Calculated properties

Ca<sub>2</sub>GeS<sub>4</sub> in #4, neutral V<sub>Ca</sub> (site 1 of 2), supercell size: 28 atoms / rMS-RPBEl / theoretical widest gap near the Fermi level: 2.723 eV / theoretical gap between filled and empty levels: 2.723 eV
β-tellurium trioxide / DFT-PBEsol / volume: 11.7 Å³ per atom [expt.: volume 11.35 Å³/atom (diffraction)]
MoBaSbO<sub>6</sub> in #149, neutral Ba<sub>i</sub>, supercell size: 27 atoms / DFT-r2SCAN / density of states within about 0.4 eV of the Fermi level: 0.290 states/eV per atom
TiNb<sub>3</sub>Hf<sub>3</sub>C<sub>7</sub> in #8, neutral V<sub>C</sub> (site 2 of 7), supercell size: 42 atoms / DFT-r2SCAN / mean outward shift of the defect site's first shell of neighbours: 0.147 Å / largest shift of a host atom: 0.157 Å
Ag<sub>2</sub>N<sub>2</sub>C<sub>2</sub>SO in #6 / HSE12 / hole mass (harmonic mean over directions): 0.786 m_e
CuAl2O4 in I41/amd / HSEsol / largest spin moment on one atom: 0.812 μB
Cd3HgZnS5 in R3m / DFT-PBEsol / theoretical smallest direct gap: 0.545 eV
Ag<sub>4</sub>Si in #9, Al<sub>Si</sub>, 1-in-6 replacement / PET-OMat-S (machine-learned potential) / substitution energy: -0.20 eV